Computed values

When B5N3PAs [Imm2] is calculated with DFT (PBEsol), the calculated lowest direct band-gap energy E_dir is 0.199 eV. When PbHfSe3 [P-1] is calculated with optPBE-vdW, the formation enthalpy is -0.94 eV per atom. When InAlBP3 [Pmn21] is calculated with r2SCAN meta-GGA (remark: without LO-TO splitting), the top zone-centre optical mode is 673 cm-1. Experiment gives Mg2TiO4 (Fd-3m) a density of 3.52 g/cm³ (293 K). When inverse spinel Mg2TiO4 [Imma] is calculated with r2SCAN meta-GGA, the density ρ is 3.557 g cm⁻³, the mean nearest-neighbour distance is 1.969 Å, the lattice parameter along the a axis is 5.932 Å, the b-axis lattice constant is 5.970 Å, the unit cell dimension c is 8.461 Å and the average Ti-site bond length (6 nearest neighbors) is 1.976 Å. We ran r2SCAN meta-GGA on LiZrIrPb [F-43m] and found that its formation enthalpy is -0.63 eV per atom. We ran HSE06 hybrid DFT on AgCu2Al [Ama2] and found that its calculated energy gap is 0.00 eV. In experiments on AlN (F-43m), the smallest direct gap is 5.93 eV (film, spectroscopic ellipsometry). We ran QSGW on rocksalt aluminium nitride and found that its calculated lowest direct band-gap energy E_dir is 8.569 eV. We ran HSE06 hybrid DFT on In5Ga2P7 [I-4m2] and found that its volume per atom is 24.1 Å³ per atom. We ran r2SCAN meta-GGA on Pb3S2Se [C2/c] (ε_biax = -2.4% in the (001) plane, all other strains zero) (remark: without LO-TO splitting) and found that its top zone-centre optical mode is 223 cm-1. When Zr4PtZn [Cmmm] is calculated with PET-OMAD-S (machine-learned potential) (remark: without LO-TO splitting), the top zone-centre optical mode is 216 cm-1. We ran HSE06 hybrid DFT on La4Te2Se2H3F [Cm] and found that its formation enthalpy is -1.96 eV per atom. We ran r2SCAN meta-GGA on In2Ga3AlSb6 [Pmm2] (remark: without LO-TO splitting) and found that its top zone-centre optical mode is 319 cm-1. We ran HSE06 hybrid DFT on Pd3Pt3Ag2 [C2/m] and found that its volume per atom is 15.5 Å³ per atom. When BaInAl [I4/mmm] is calculated with HSE06 hybrid DFT (remark: without LO-TO splitting), the top zone-centre optical mode is 206 cm-1. When PtAl4Si [P4/mmm] is calculated with DFT (PBEsol), the bulk modulus B0 is 109 GPa. When Y2O2Te (yttrium oxytelluride) [P-3m1] is calculated with r2SCAN-L, the formation enthalpy is -3.09 eV per atom. We ran EV93 on InP2O4Br [P4/mmm] and found that its density of states within about 0.2 eV of the Fermi energy is 0.092 states/eV per atom. We ran SG4 on NbPd [P4/mmm] and found that its volume per atom is 15.7 Å³ per atom. As measured, unstrained CaO (Fm-3m) has a static permittivity of 11.1 (infrared dielectric response). We ran r2SCAN+D4 on rocksalt burnt lime [Fm-3m] (applied [110]–[001] shear of +3.6%) and found that its static dielectric constant is 13.9. We ran r2SCAN meta-GGA on LaCo4Al3 [R-3m] and found that its calculated energy gap is 0.00 eV. We ran r2SCAN meta-GGA on LaTaO4 [I41/a] (+1.2% biaxial strain in the (001) plane) and found that its E_strained − E_unstrained is 3.175 meV atom⁻¹ and its mean in-plane stress σ∥ (positive = tensile) is 2.933 GPa. We ran DFT-LDA on Nb4As3P [C2] and found that its formation enthalpy is -0.85 eV per atom. We ran HSE06 hybrid DFT on In2Ga5AlAs8 [P3m1] (constrained to the In2Ga5AlP8 lattice) and found that its calculated energy gap is 1.06 eV. We ran DFT-LDA on BP (boron monophosphide) [Fmm2] and found that its maximum phonon frequency at Γ (simulation cell) is 986.2 cm-1. When CdHg5S4Te2 [P3m1] (+3% strain applied along the [11-20] axis) is calculated with r2SCAN meta-GGA, the lattice parameter along the a axis is 4.320 Å, the unit cell dimension c is 21.14 Å, the density ρ is 7.126 g cm⁻³, the mean nearest-neighbour distance is 2.626 Å, the min. Hg–1NN distance is 2.552 Å and the longest Hg bond length in the first coordination shell is 2.855 Å. When HgBe3S2Te2 [R3m] is calculated with optB88-vdW, the calculated energy gap is 0.00 eV. We ran HSE06 hybrid DFT on Mg2Mn5Se2Te5 [R3m] (remark: not the ground state) and found that its total magnetic moment per atom is 1.79 Bohr magnetons per atom. When ZrTiO4 (zirconium titanate) [C2] ((001)-plane biaxial strain: +1.5%) is calculated with r2SCAN meta-GGA (remark: doubtful: two programs disagree under PBEsol), the κl,avg (300 K) is 5.572 W m-1 K-1 and the isotopically pure lattice thermal conductivity κ_pure at 300 K, averaged over x, y and z is 5.595 W m-1 K-1. When PdAu2Zn [I-4m2] is calculated with HSE06 hybrid DFT, the formation enthalpy is -0.34 eV per atom. We ran DFT (PBEsol) on CaRhO6Cl [P312] and found that its harmonic mean of the directional hole effective masses is 1.560 m_e, its VRH shear modulus G is 58.09 GPa, its Hill-averaged Young's modulus is 147.5 GPa, its elastic constant C11 is 255.4 GPa and its elastic constant C12 is 106.8 GPa. We ran DFT (PBEsol) on Ca4MgTe5 [Immm] (remark: doubtful) and found that its conduction-band effective mass is 0.35 m_e. When V4Mo [R-3m] is calculated with r2SCAN meta-GGA, the lattice parameter along the a axis is 4.256 Å, the unit cell dimension c is 13.09 Å, the density ρ is 7.270 g cm⁻³, the mean nearest-neighbour distance is 2.577 Å, the min. V–1NN distance is 2.561 Å and the longest V bond length in the first coordination shell is 3.048 Å.